Q: What does r²SCAN give for Ag2CoFe (P4/mmm) (remark: the magnetic order is undecided)?
A: The total magnetic moment per atom is 0.00 Bohr magnetons per atom.

Task: estimate the PET-MAD, harmonic, on a structure that the potential relaxed and DFT didn't result for Bi3NbO5 (P-1).
Answer: wavenumber of the lowest-lying q = 0 optical phonon computed with an ML potential (negative for an unstable mode) 10 cm⁻¹, highest Γ-point phonon frequency without LO-TO splitting (machine-learning potential) 838 cm⁻¹, lowest vibrational wavenumber among modes that double the unit cell (machine-learned force field, negative when imaginary) -12 cm⁻¹, largest imaginary phonon frequency from a machine-learning potential (given as negative, 0 if none) -12 cm⁻¹ and maximum phonon frequency (machine-learning potential) 845 cm⁻¹

Task: estimate the r2SCAN+rVV10 result for NbGaTe3 (P4/nmm).
Answer: calculated band-gap energy 0.00 eV

Task: estimate the r²SCAN result for Mo3HfO6 (R-3).
Answer: theoretical density 7.04 g/cm³ and cohesive energy of the solid 6.33 eV per atom

Task: estimate the r²SCAN result for MoGa2O5 (C2/m).
Answer: E_f -1.83 eV per atom

Q: What does r2SCAN+rVV10 give for Ni2ZrS4 (Cmmm)?
A: The theoretical density is 4.64 g/cm³, the decomposition energy (negative if stable) is 116 meV atom⁻¹ and the cohesive energy of the solid is 4.96 eV per atom.

Q: What does r²SCAN give for MoO (I4_132)?
A: The total magnetic moment per atom is 0.00 Bohr magnetons per atom.

Task: estimate the r²SCAN result for the MoBeO4 (112) surface (I-4).
Answer: specific surface energy 0.35 J/m^2

Q: What does PBEsol+DMFT at 600 K with a fixed double counting give for TiNaSe2 (R-3m) (double counting: fixed, bands: pbesol, kelvin: 600)?
A: The minimum of the magnetic-ion character at the VBM and at the CBM (DMFT, 0 if gapless or if the gap is set by a wide band) is 0.00 %.

Q: What does HSE06 give for MgTiO2 (P-1)?
A: The calculated smallest direct band-gap energy E_g,dir is 1.61 eV, the theoretical density is 4.48 g/cm³ and the decomposition energy (negative if stable) is 127 meV atom⁻¹.

Q: What does r2SCAN+rVV10 give for IrO5As (P-1)?
A: The total magnetic moment per atom is 0.00 Bohr magnetons per atom.

Q: What does r²SCAN give for Be2Ni3CoMnSi (P4/nmm)?
A: The maximum local magnetic moment is 3.70 μB, the μ_0M is 0.00 T, the magnitude of the spin polarisation P at the Fermi energy is 0.00 % and the E(lowest non-FM order) − E(FM) is -80 meV per magnetic atom.

Task: estimate the r²SCAN result for BiOF (P213).
Answer: E_f -1.86 eV per atom

Q: What does r²SCAN give for PrCo2As2 (I4/mmm)?
A: The modulus of rigidity (G) is 64 GPa and the tensile modulus is 161 GPa.

Task: estimate the r²SCAN result for Sn4Sc3B (I-4m2).
Answer: E_f -0.35 eV per atom

Q: What does r²SCAN give for AlCo4Ce (Cmmm) (remark: the magnetic order is undecided)?
A: The total magnetic moment per atom is 0.00 Bohr magnetons per atom.
Measurements on AlCo4Ce (alloy, P6/mmm) find a saturation moment per atom of 0.3333 μB (4 K, magnetisation to 9 T).

Task: estimate the r2SCAN+rVV10 result for AlIn2As3 (Cmc2_1).
Answer: E_f -0.44 eV per atom

Q: What does r²SCAN give for BaZn2O3 (Immm) (no spin)?
A: The calculated smallest direct band-gap energy E_g,dir is 2.64 eV.

Q: What does r2SCAN+rVV10 give for Ga2ZnSiS6 (Fdd2)?
A: The theoretical density is 3.38 g/cm³, the decomposition energy (negative if stable) is 18 meV atom⁻¹ and the cohesive energy of the solid is 3.94 eV per atom.

Task: estimate the r²SCAN result for Pd2O5S (I4_1/a).
Answer: total magnetic moment per atom 0.00 Bohr magnetons per atom

Q: What does HSE06 give for SrBa2SeO6 (Fm-3m)?
A: The calculated smallest direct band-gap energy E_g,dir is 4.57 eV.

Q: What does r²SCAN give for Mo5Si2 (Pmm2)?
A: The mean atomic volume is 14.5 Å^3/atom.

Q: What does r²SCAN give for SnAl2Mn (P-1)?
A: The maximum local magnetic moment is 3.36 μB, the μ_0M is 0.00 T, the magnitude of the spin polarisation P at the Fermi energy is 0.00 % and the E(lowest non-FM order) − E(FM) is -70 meV per magnetic atom.

Q: What does r²SCAN give for Ru2Ni2Ac2PbSrO12 (P-1) (remark: the magnetic order is undecided)?
A: The total magnetic moment per atom is 0.00 Bohr magnetons per atom.

Q: What does r²SCAN give for GaMn4Ge (P4/nmm)?
A: The mean atomic volume is 14.0 Å^3/atom.

Q: What does r2SCAN+U give for MgCa4O5 (C2/m)?
A: The theoretical density is 3.40 g/cm³.

Q: What does r2SCAN+U give for MnSr3AsF5 (R-3m)?
A: The maximum local magnetic moment is 4.28 μB, the μ_0M is 0.00 T and the E(lowest non-FM order) − E(FM) is -209 meV per magnetic atom.

Task: estimate the r²SCAN result for BeCN2 (Cmc2_1).
Answer: E_f -0.41 eV per atom

Task: estimate the r²SCAN result for Ti6Ga2FeO6 (C2/m).
Answer: calculated band-gap energy 0.00 eV

Q: What does r2SCAN+DMFT at 600 K with a fixed double counting, paramagnetic give for Co4Fe3Ti (P4/mmm) (double counting: fixed, bands: r2scan, kelvin: 600)?
A: The PM-state E_gap (DMFT) is 0.0 eV, the max. long-lived local moment m_z (DMFT, PM phase) is 2.52 μB and the maximum DMFT instantaneous local moment √⟨m_z²⟩ is 2.74 μB.

Task: estimate the r2SCAN+rVV10 result for VPtSbS6 (P-1).
Answer: E_f -0.59 eV per atom

Q: What does r2SCANh give for Ti2ON2 (P1)?
A: The calculated band-gap energy is 1.90 eV.